{"formula": "orthorhombic ZnGa₂Se₄", "sg": "Aem2, #39", "xc": "GGA-PBEsol", "formation enthalpy [eV/atom]": -0.61}
{"formula": "cubic Ti₃VC₄", "sg": "Pm3̄m, #221", "xc": "SevenNet-0 (machine-learned potential)", "compression modulus [GPa]": 316}
{"formula": "WRe2SnTe8", "sg": "Pm", "xc": "PBE+D3(BJ)", "cell volume per atom [Å^3/atom]": 25.4}
{"formula": "hexagonal MnBi", "sg": "P6₃/mmc, #194", "xc": "GGA-PBEsol", "total magnetic moment per atom [Bohr magnetons per atom]": 1.70, "experimental value": "saturation moment per atom 1.98 μB (0 K)"}
{"formula": "monoclinic Au₉InSn₂", "sg": "P2, #3", "xc": "WC", "calculated energy band gap [eV]": 0.00}
{"formula": "InGaAlAs3", "sg": "P3m1", "xc": "PET-OMAD-S (machine-learned potential)", "lowest ω_opt(Γ) (< 0 if imaginary) [cm-1]": 30.18}
{"formula": "trigonal AgCuIn₂", "sg": "P3m1, #156", "xc": "DFT-LDA", "calculated energy band gap [eV]": 0.00}
{"formula": "CsCl-type RhAl", "xc": "GGA-PBEsol", "elastic stiffness constant C44 [GPa]": 120.3, "ν (Hill average)": 0.298, "longitudinal sound velocity vl (polycrystalline) [km/s]": 6.461, "aggregate shear-wave velocity VS [km/s]": 3.465, "ΘD (elastic) [K]": 486.7}
{"formula": "cubic BaSrFeH₆", "sg": "F4̄3m, #216", "xc": "GW (G0W0 from PBE)", "calculated direct band gap [eV]": 2.271}
{"formula": "orthorhombic Ti₂TaMoSe₈", "sg": "Pmm2, #25", "case": "+2.4% biaxial strain parallel to (010)", "xc": "GGA-PBEsol", "D(E) averaged from about 0.4 eV below to about 0.4 eV above EF [states/eV per atom]": 0.509}
{"formula": "antifluorite Mg₂Sn", "sg": "Fm3̄m, #225", "xc": "r²SCAN", "VRH shear modulus G [GPa]": 35.41, "aggregate Young's modulus Y (VRH) [GPa]": 84.69, "elastic stiffness constant C11 [GPa]": 87.11, "elastic stiffness constant C12 [GPa]": 26.10, "elastic stiffness constant C44 [GPa]": 39.11, "ν (Hill average)": 0.196, "experimental value": "shear modulus 34.2 GPa (single crystal, isotropic average of measured single-crystal elastic constants), C11 82.4 GPa (300 K), C12 20.8 GPa (sound velocities), C44 36.6 GPa (300 K)"}
{"formula": "rhombohedral Ta₄CN₃", "sg": "R3̄m, #166", "xc": "GGA-PBE", "calculated energy band gap [eV]": 0.00}